compound & symmetry & experiment & theory & cell volume per atom [Å^3/atom] \\
\hline
ordered Al$_{0.25}$In$_{0.75}$P$_{0.25}$As$_{0.75}$ & Amm2 & - & SevenNet-l3i5 (machine-learned potential) & 27.3 \\
beta-GaS & P63/mmc & volume = 21.57 Å³/atom (diffraction) & PBE+D4 & 21.3 \\
CsPbI$_{2}$Br perovskite & P4/mmm & CsPbI2Br (P21/m): volume = 48.16 Å³/atom (295 K, diffraction) & MACE-MPA-0 (machine-learned potential) & 49.6 \\
SnGe$_{2}$N$_{4}$ & P2$_{1}$/m & - & LDA & 13.2 \\